Simulation summary

Q: What does r²SCAN+D4 give for Ta2O3BrCl3 (space group C2/m, no. 12)?
A: The average volume per atom is 23 A^3/atom.

When TeO2 (P41212) is measured, the size of the birefringence is 0.16 (paratellurite, single crystal, at 589 nm) and the refractive index is 2.35.
Q: What does r²SCAN, of the electrons alone, at long wavelengths give for paratellurite (TeO2)?
A: The optical birefringence is 0.149 and the refractive index (RI) is 2.275.

Task: estimate the r²SCAN result for HfZrN (space group Cmmm, no. 65).
Answer: average volume per atom 16 A^3/atom

Q: What does GGA-PBEsol give for Na2TeO4 (space group Pbam, no. 55)?
A: The calculated E_g^dir is 1.65 eV.

Task: estimate the HSE result for RbTlO2 (space group R-3m, no. 166).
Answer: calculated energy band gap 2.1 eV

Task: estimate the r²SCAN result for GeSi2O6 (space group C2, no. 5) (temperature: 300).
Answer: four-phonon scattering fraction for heat-carrying modes at room temperature from the Boltzmann transport equation with r2SCAN 29 % and r2SCAN BTE mean free path Λ_50 at 50% thermal conductivity accumulation at room temperature 27.1 nm

Task: estimate the r²SCAN, of the electrons alone, at long wavelengths result for ScO(OH) (space group Cmc21).
Answer: refractive index (RI) 1.857 and optical birefringence 0.158

Q: What does phonons alone in PBEsol, at 300 K give for SrZn2 (space group Imma)?
A: The electron mean free path at room temperature is 5.5 nm.

Task: estimate the HSE result for TlAuTe (space group P213).
Answer: calculated E_g^dir 1.37 eV

Q: What does GGA-PBEsol give for CaSn (space group P4/mmm, no. 123) (wavelength: 555, thickness: 10)?
A: The CIE 1976 colour parameter b* is 0.00, the chroma in the L*a*b* color space is 7, the flat-surface solar absorptance is 37 %, the visible light transmittance of a film 10 nm thick is 41 %, the spectral width of the hyperbolic region is 0.00 eV and the reflectivity difference ΔR between polarisations at λ = 555 nm is 10 points.

Task: estimate the at 0 K, r²SCAN+rVV10 result for Na2SbAsSe4 (space group P1, no. 1).
Answer: max. clamped EO coefficient r_ij 30.68 pm/V, largest product of refractive index cubed and clamped Pockels coefficient 888.2 pm/V and maximum clamped electro-optic figure of merit n³r/ε (ε along the field) 56.85 pm/V

Q: What does r²SCAN give for Sr3Si2N2 (space group P2_1/m, no. 11)?
A: The E_form is -0.9 eV atom⁻¹.

Task: estimate the r²SCAN result for ilmenite-type ZnGeO3 (space group R-3, no. 148).
Answer: hole effective mass in the heaviest direction 4.61 m₀, energy separation between the highest and second-highest valence bands at the VBM k-point 0.33 eV, minimum CB to CB+1 separation ΔE_min around the CBM 3.65 eV and smallest separation ΔE_min to the next band for near-edge hole states 0.00 eV

Task: estimate the r²SCAN+rVV10 result for TlFeSe2 (space group Fdd2, no. 43).
Answer: hole effective mass in the heaviest direction 1.55 m₀, energy separation between the highest and second-highest valence bands at the VBM k-point 0.42 eV, minimum CB to CB+1 separation ΔE_min around the CBM 0.15 eV and smallest separation ΔE_min to the next band for near-edge hole states 0.20 eV

Task: estimate the r²SCAN, from the optical spectrum result for Y2MgNi2 (space group P4/mbm, no. 127).
Answer: free-carrier plasma energy 3.51 eV

Q: What does Boltzmann equation in r²SCAN+rVV10 give for PdSeO3 (space group C2/m, no. 12)?
A: The r2SCAN BTE lattice thermal conductivity at room temperature, averaged over x, y and z is 4.30 W/mK, the lowest principal lattice thermal conductivity at room temperature from the phonon Boltzmann equation with r2SCAN force constants is 1.74 W/mK and the relative coherence contribution to the lattice thermal conductivity at room temperature (BTE, r2SCAN) is 5 %.

Q: What does r²SCAN, from the optical spectrum give for Mg2Ru2Ge (space group I4/mmm, no. 139)?
A: The free-carrier plasma energy is 4.49 eV.

Task: estimate the r²SCAN result for K2LiGaF6 (space group P4/mmm, no. 123).
Answer: static relative permittivity 9

In the lab, SrZn2N2 (P-3m1) shows a band gap of 1.6 eV (powder).
Q: What does HSE give for SrZn2N2 (space group P-3m1, no. 164)?
A: The calculated energy band gap is 1.7 eV.

Task: estimate the r²SCAN+rVV10 result for KAgMgTe2 (space group P2/m, no. 10).
Answer: magnetic moment per atom 0.0 μ_B/atom

Q: What does G0W0 with the Bethe-Salpeter equation (from r²SCAN) give for Ba2YAgO5 (space group P4/mmm, no. 123) (remark: estimated for the indirect exciton, with the direct one at 2.80 eV)?
A: The calculated optical gap E_opt from G_0W_0 plus the Bethe-Salpeter equation is 2.66 eV.

Q: What does HSE give for GaAlN2 (space group P3m1, no. 156)?
A: The calculated E_g^dir is 4.25 eV.

Task: estimate the GGA-PBEsol result for Ti7C (space group P3m1).
Answer: E_form -0.2 eV atom⁻¹

Task: estimate the r²SCAN result for K2NbO3(OH) (space group P1, no. 1).
Answer: E_form -2.3 eV atom⁻¹

Q: What does GGA-PBE give for NbPtSn (space group F-43m, no. 216)?
A: The maximum local magnetic moment is 0.61 Bohr magnetons, the saturation magnetic polarisation J_s is 0.17 T, the magnitude of the spin polarization at the Fermi level is 71 % and the E(lowest non-FM order) − E(FM) is 29 meV per magnetic atom.

Task: estimate the isotropic Eliashberg theory in r²SCAN result for Ti3In (space group Pm-3n, no. 223).
Answer: r2SCAN superconducting transition temperature from isotropic Eliashberg theory 3.0 K

Q: What does r²SCAN give for K2ZrV2O8 (space group P-3, no. 147)?
A: The average volume per atom is 18 A^3/atom.

Q: What does at 0 K, the Pockels tensor give for K3Ca2SbO6 (space group C2/m)?
A: The max. clamped EO coefficient r_ij is 0.00 pm/V, the maximum clamped EO figure of merit n³r/ε_r (ε_r in the field direction) is 0.00 pm/V and the clamped n³r along the optimal direction is 0.0 pm/V.

Q: What does HSE give for BiMgI2 (space group R-3m)?
A: The calculated E_g^dir is 1.03 eV.

Q: What does PBEsol, for one domain at 0 K give for ZnCl2 (space group P3_121, no. 152)?
A: The unsigned longitudinal piezoelectric modulus d in the c direction is 0.0 pC/N.

Task: estimate the the Wannier-Mott model (on r²SCAN's masses and permittivity) result for Na2BaH3I (space group I4mm, no. 107).
Answer: exciton binding energy E_b (Wannier–Mott model) 0.580 eV and exciton radius in the hydrogenic Wannier-Mott model 3.6 Å

Q: What does PBEsol, for the best-conducting or the mean polarisation give for BaPt2Al2 (space group P4/nmm, no. 129) (wavelength: 633, thickness: 10) (remark: above a zero of ε1 at 6.02 eV that is too damped to count)?
A: The lowest plasmon energy for the electric field along the most conductive direction or averaged over directions is 11.85 eV.